When rhombohedral AlBSb2 in #160 (+0.75% biaxial strain parallel to (0001)) is calculated with r²SCAN, the lattice constant a is 4.064 Å, the lattice constant c is 20.24 Å, the density is 4.840 g/cm³, the mean distance to the nearest neighbour is 2.405 Å, the shortest distance from B to its first shell of neighbours is 2.296 Å and the longest distance from B to its first shell of neighbours is 2.451 Å.
We ran PBE on cubic ZrCuHg2 in #216 (+1% biaxial strain parallel to (001)) and found that its density of states within about 0.2 eV of the Fermi level is 0.435 states/eV per atom, its mean Fermi velocity is 5.446 10⁵ m/s, its energy relative to the unstrained cell is 0.365 meV/atom and its mean in-plane stress, positive in tension is 0.386 GPa.
We ran PBE on MnCuZnAl in P4mm and found that its density of states within about 0.4 eV of the Fermi level is 0.455 states/eV per atom, its spin polarisation near the Fermi level is -20.65 % and its largest spin moment on one atom is 2.819 μB.
When monoclinic ordered Sc0.5In0.5N in #12 (+3% (001) biaxial strain, out-of-plane dimension fixed) is calculated with PET-MAD-S 1.6+D3(BJ) (machine-learned potential), the energy relative to the unstrained cell is 28.99 meV/atom and the mean in-plane stress, positive in tension is 12.16 GPa.
We ran PET-MAD-S 1.6 (machine-learned potential) on trigonal ordered In0.5Ga0.5P0.5As0.5 in #156 (uniaxial strain ∥ [0001]: -3%) and found that its energy relative to the unstrained cell is 9.337 meV/atom and its uniaxial stress, positive in tension is -4.085 GPa.
When HgMg5Te6 in Cm is calculated with r²SCAN, the mean electron mass is 0.21 m_e.
When tetragonal SrFCl in #129 is calculated with revPBE+D3(BJ), the elastic constant C33 is 73.33 GPa, the elastic constant C44 is 25.09 GPa, the Poisson's ratio (Hill average) is 0.279, the longitudinal speed of sound in a polycrystal is 4.532 km/s, the transverse speed of sound in a polycrystal is 2.510 km/s and the elastic Debye temperature is 305.4 K. Experimentally, it has a C33 of 76.8 GPa (ultrasonic and Brillouin scattering) and a C44 of 28.7 GPa (ultrasonic and Brillouin scattering).
When tetragonal K2CuCl4 in #123 is calculated with PBEsol (remark: not the ground state), the volume is 28.6 Å³/atom.
We ran PBEsol on tetragonal Sr2ZrSnO6 in #87 (+2% (110) biaxial strain, out-of-plane dimension fixed) (remark: doubtful) and found that its mean electron mass is 0.49 m_e.
When orthorhombic Ge5Si in #44 is calculated with GFN1-xTB (tight binding) (remark: without LO-TO splitting), the top optical phonon is 312 cm-1.
When orthorhombic ordered LuRuGe0.5Si0.5 in #31 is calculated with PW91, the density of states within about 0.4 eV of the Fermi level is 0.662 states/eV per atom.
When orthorhombic Ru5Rh in #25 (+2% (001) biaxial strain, out-of-plane dimension fixed) is calculated with PBE, the density of states within about 0.4 eV of the Fermi level is 0.996 states/eV per atom, the energy relative to the unstrained cell is 24.36 meV/atom and the mean in-plane stress, positive in tension is 13.29 GPa.
We ran PET-OMat-S (machine-learned potential) on trigonal ordered In0.375Ga0.375Al0.25P in #156 and found that its volume is 22.9 Å³/atom.
When beta-Fe2PO5 in #141 is calculated with SCAN, the net moment is 0.00 μB/atom.
When monoclinic CuAg2TeS3Br in #8 is calculated with PBEsol, the calculated band gap is 0.90 eV.
We ran PBEsol on trigonal Rb4PtPdC4 in #164 (-3% biaxial strain parallel to (0001)) and found that its lattice constant a is 5.179 Å, its lattice constant c is 10.46 Å, its density is 4.726 g/cm³, its mean distance to the nearest neighbour is 2.119 Å, its shortest distance from Pt to its first shell of neighbours is 1.970 Å and its longest distance from Pt to its first shell of neighbours is 1.970 Å.